Compound; Space group; System; experiment; Method; Remark; Result
GaAl2N2As; No. 119; -; -; PBEsol; -; "N(E) within ~0.2 eV of EF 0.153 states/eV per atom; GH 56.06 GPa; Young's modulus (Voigt–Reuss–Hill average) 147.3 GPa; elastic stiffness c11 194.7 GPa; elastic stiffness c12 90.29 GPa; elastic stiffness c13 110.9 GPa"
LuAsO4; I41/amd; -; highest zone-centre phonon 905 cm⁻¹ (polarised Raman); PET-OMAD-S (machine-learned potential); without LO-TO splitting; ω_max(Γ) 832 cm⁻¹
B2NP; No. 115; -; -; optB88-vdW; -; ΔHf -0.52 eV/atom
ScGa2AlN4; No. 65; -; -; r2SCAN; -; V/N 9.6 Å³/atom
ZrTiC; R3m; -; -; PBE; -; "N(E) within ~0.2 eV of EF 0.563 states/eV per atom; mean Fermi speed 3.166 10⁵ m/s"
ZrNb3C4; No. 221; -; -; PBEsol; -; ΔHf -0.70 eV/atom
ordered Ge0.25Si0.75; No. 115; under +1.5% shear between [110] and [001]; -; PBEsol; -; "nearest-neighbor distance averaged over all atoms 2.366 Å; d_min(Si–first shell) 2.357 Å; first-shell Si bond distance (max.) 2.404 Å"
cubic CsCdCl3; No. 221; -; -; PBEsol; -; average electron effective mass 0.24 m_0
marcasite-type FeSe2; Pnnm; +2% uniaxial strain along [001]; -; PET-OMat-S (machine-learned potential); -; "strain energy 4.288 meV atom⁻¹; stress along the uniaxial loading direction (positive for tension) 4.076 GPa"
LaPb3; No. 221; at 4 GPa; LaPb3 (Pm-3m) at ambient pressure: volume 30.16 Å³/atom (diffraction); PBE; -; V/N 28.6 Å³/atom
InBN2; No. 115; -; -; PBE; -; ΔHf 0.06 eV/atom
ordered Sc0.5In0.5N; No. 123; -; -; PBEsol; -; "cell length a 3.214 Å; lattice parameter c 4.600 Å; density ρ 6.564 g/cm3; nearest-neighbor distance averaged over all atoms 2.272 Å; d_min(In–first shell) 2.272 Å; first-shell In bond distance (max.) 2.300 Å"
antifluorite Be2C; -; -1.5% (001) biaxial strain; -; GW (G₀W₀@PBE); -; calculated direct gap Eg,dir 5.224 eV
HfTiC; No. 160; -; -; r2SCAN; -; V/N 14.7 Å³/atom
ordered Cd0.5Hg0.5Se; No. 160; -; -; PBEsol; -; "density ρ 6.840 g/cm3; nearest-neighbor distance averaged over all atoms 2.644 Å; cell length a 4.329 Å; lattice parameter c 21.14 Å; ⟨d⟩ from the Se site to its 4 NNs 2.648 Å"
AgAl3; Cmmm; -; -; PBEsol; -; "density ρ 4.812 g/cm3; nearest-neighbor distance averaged over all atoms 2.827 Å; cell length a 5.654 Å; lattice parameter b 8.060 Å; lattice parameter c 2.859 Å; ⟨d⟩ from the Ag site to its 12 NNs 2.845 Å"